Simulation summary

According to GGA-PBEsol, cubic Ge₃N₄ (space group I-43d) (under biaxial strain of -0.75% in the (111) plane) has an atomic volume of 11.1 Å3/atom.
According to PBE+D3(BJ), trigonal In₃GaSe₃S (space group P3m1) (at 8 GPa) has an atomic volume of 23.1 Å3/atom.
At the HSE06@PBE level, an ultrathin sheet of Bi₂Te₃ shows an electron affinity χ of 4.29 eV.
According to GFN1-xTB (tight binding), InGa4N5 (space group R3m) has an atomic volume of 13.7 Å3/atom.
At the GGA-PBE level, monoclinic Zr₈CN₇ (space group C2/m) (+2.4% strain applied along the [100] axis) shows an atomic volume of 12.4 Å3/atom.
According to optB88-vdW, δ-HfN has a N(E) within ~0.2 eV of E_F of 0.310 states/eV per atom, an average v_F of 10.70 10⁵ m/s, an arithmetic mean of the Voigt and Reuss shear moduli of 156.0 GPa, a Young's modulus (Voigt–Reuss–Hill average) of 393.9 GPa, an elastic stiffness constant C11 of 602.6 GPa and an elastic stiffness constant C12 of 113.4 GPa. When it is measured, the shear modulus is 174 GPa (rock salt), the Young's modulus is 411 GPa (rock salt), the C11 is 679 GPa (295 K, neutron scattering) and the C12 is 119 GPa (rock salt).
At the GGA-PBE level, orthorhombic HfZr₂NbO₈ (space group Pmm2) shows an atomic volume of 11.3 Å3/atom.
At the DFT-LDA level, monoclinic NbPtS₄ (space group C2/m) (at 1 GPa) shows a N(E) within ~0.2 eV of E_F of 0.619 states/eV per atom.
According to GGA-PBEsol, monoclinic ZrTi₃Si₃Ge (space group Pm) (using the NbTi₃Si₃Ge cell parameters) has a N(E) within ~0.2 eV of E_F of 0.323 states/eV per atom.
According to r²SCAN, trigonal Ta₂NbCo₉ (space group P-3m1) (+3% axial strain along [11-20] at fixed cross-section) has a calculated band-gap energy of 0.00 eV.
At the PET-OMAD-S (machine-learned potential) level, half-Heusler NbCoSb (under biaxial strain of +0.8% in the (001) plane) shows an atomic volume of 17.3 Å3/atom.
According to LAK, orthorhombic La₂O₃ (space group Pbcn) has an atomic volume of 17.7 Å3/atom. Experiment gives La2O3 (Ia-3) a volume of 18.62 Å³/atom (diffraction).
According to Stillinger-Weber (force field), wurtzite ZnSe (under biaxial strain of +1.2% in the (10-10) plane) (remark: without LO-TO splitting) has a top zone-centre optical mode of 334 1/cm. As measured, unstrained ZnSe (zinc blende, F-43m) has a highest zone-centre phonon of 205 cm⁻¹ (powder, 300 K, Raman scattering).
At the r2SCAN+rVV10 level, rhombohedral TiNbRu₄Al₂ (space group R-3m) (under biaxial strain of +1% in the (0001) plane) shows a N(E) within ~0.2 eV of E_F of 0.544 states/eV per atom.
At the GGA-PBE level, Pb3Bi2 (space group P-3m1) (remark: without LO-TO splitting) shows a top zone-centre optical mode of 82 1/cm.
At the DFT-LDA level, tetragonal CdSnSe₂ (space group P4mm) shows a N(E) within ~0.2 eV of E_F of 0.233 states/eV per atom and an average v_F of 4.325 10⁵ m/s.
At the GGA-PBE level, NiAs-type CrTe (space group P6₃/mmc) (ISPIN = 1) (remark: doubtful: it includes the strain energy of another functional's geometry) shows an energy relative to the FM-initialized state of 465.6 meV per Cr atom.
At the PBE+U level, tetragonal AgCuCrF₆ (space group P4₂nm) shows a largest on-site spin moment of 2.940 Bohr magnetons.
According to TASK, In3GaTe4 (space group P3m1) (-3% biaxial strain in the (0001) plane, other dimensions held) has a calculated direct band gap of 1.661 eV.
At the PBE0@PBE level, zinc blende AlAs (-2.4% strain applied along the [001] axis) shows a calculated band-gap energy of 2.57 eV. When unstrained AlAs (zincblende, F-43m) is measured, the band gap is 2.15 eV (300 K, indirect).
According to GGA-PBEsol, T1-phase NaNbO₃ (space group Cmcm) (-4.5% equibiaxial strain in (001), other strain components zero) has an average nearest-neighbor distance ⟨d_NN⟩ of 2.014 Å, a minimum first-shell coordination distance d_min of Nb of 1.935 Å and a distance from Nb to its farthest first-shell neighbor of 1.972 Å.
At the rigid-ion Morse (force field) level, tetragonal BaTiO3 (space group P4mm) (remark: doubtful) shows an atomic volume of 12.8 Å3/atom. Measurements on it find a volume of 12.85 Å³/atom (diffraction).
At the MACE-MPA-0 (machine-learned potential) level, orthorhombic Mg₂SnO₄ (space group Pbam) shows an atomic volume of 11.5 Å3/atom.
At the GW (G₀W₀@PBE) level, Ga2PAs (space group P3m1) shows a calculated band-gap energy of 1.41 eV. Measurements on Ga2PAs (alloy, F-43m) find a band gap of 2.0 eV (300 K).
According to GGA-PBEsol, trigonal PbOsPAs (space group P3m1) has an atomic volume of 23.6 Å3/atom.
At the GGA-PBEsol level, tetragonal ordered Mo₀.₅W₀.₅O₃ (space group P4mm) (under biaxial strain of +2.4% in the (110) plane) shows an avg. in-plane stress (+ = tension) of 7.969 GPa.
According to optB86b-vdW, fcc Ti has a N(E) within ~0.2 eV of E_F of 1.679 states/eV per atom, an average v_F of 3.514 10⁵ m/s, an arithmetic mean of the Voigt and Reuss shear moduli of 36.70 GPa, a Young's modulus (Voigt–Reuss–Hill average) of 99.40 GPa, an elastic stiffness constant C11 of 138.3 GPa and an elastic stiffness constant C12 of 101.5 GPa. Experimentally, Ti (P63/mmc) has a shear modulus of 45 GPa (298 K, annealed) and a Young's modulus of 110 GPa (approximate).
At the GGA-PBE level, Cd2Bi (space group P63/mmc) (at 6 GPa) shows a unit cell dimension a of 5.251 Å, a lattice parameter c of 6.054 Å, a theoretical density of 9.964 g/cm³ and an average nearest-neighbor distance ⟨d_NN⟩ of 3.027 Å.
According to PBE+U, Na2CoGaF7 (space group Imma) has a magnetization M of 0.27 μB per atom.
At the LAK level, WO3 (space group Pm-3m) shows a bulk elastic modulus of 258 GPa. When WO3 (P21/c) is measured, the bulk modulus is 27 GPa.
At the Vashishta (force field) level, beta-quartz SiO₂ shows an atomic volume of 13.3 Å3/atom. When it is measured, the volume is 13.23 Å³/atom (diffraction).
At the SevenNet-0 (machine-learned potential) level, monoclinic Mg₅ZnS₆ (space group C2/m) (-2% strain applied along the [100] axis) shows a strain energy of 2.307 meV per atom and a uniaxial stress σ (positive in tension) of -2.112 GPa.